First-principles data

| formula | space group | theory | V/N [Å³/atom] | measured |
|---|---|---|---|---|
| Heusler Co<sub>2</sub>HfSn | Fm-3m | r²SCAN | 15.1 | volume = 15.03 Å³/atom (diffraction) |
| RaSr(O<sub>2</sub>)<sub>2</sub> | C2/m | r2SCAN+rVV10 | 16.7 | - |
| Pd<sub>3</sub>Te<sub>4</sub> (palladium telluride) | C2/m | r²SCAN | 23.6 | - |
| Ag<sub>2</sub>CdGeS<sub>4</sub> | Pmn2<sub>1</sub> | r2SCAN+rVV10 | 22.6 | - |
| Hf<sub>3</sub>N<sub>4</sub> (hafnium nitride) | Cmcm | r²SCAN | 11.9 | Hf3N4 (I-43d): volume = 10.75 Å³/atom (diffraction) |
| In<sub>24</sub>VAs<sub>7</sub>O<sub>56</sub> | C2 | r²SCAN | 11.5 | - |
| Li<sub>2</sub>Mn<sub>3</sub>O<sub>7</sub> (lithium manganese oxide) | P-1 | r²SCAN | 9.8 | - |
| NdNi4Ga6 | P-6m2 | r²SCAN | 14.8 | - |
| Cd<sub>12</sub>Zn<sub>3</sub>SiSe<sub>16</sub> | I-43m | r2SCAN+rVV10 | 27.2 | - |
| Sn2As2Te5 | P-3m1 | r2SCAN+rVV10 | 29.4 | - |
| Sc<sub>2</sub>SbTe | R-3m | r²SCAN | 25.6 | - |
| Cu<sub>6</sub>Zn<sub>3</sub>Si (copper zinc silicide) | P2<sub>1</sub>/m | r²SCAN | 12.2 | - |
| ZrVN | P4/nmm | r²SCAN | 12.7 | - |
| half-Heusler LiCdP | F-43m | r²SCAN | 18.8 | - |
| LaNiSn2 | Cmcm | r²SCAN | 23.6 | - |
| Zr2Ir3Si4 | Cmce | PBEsol | 15.0 | - |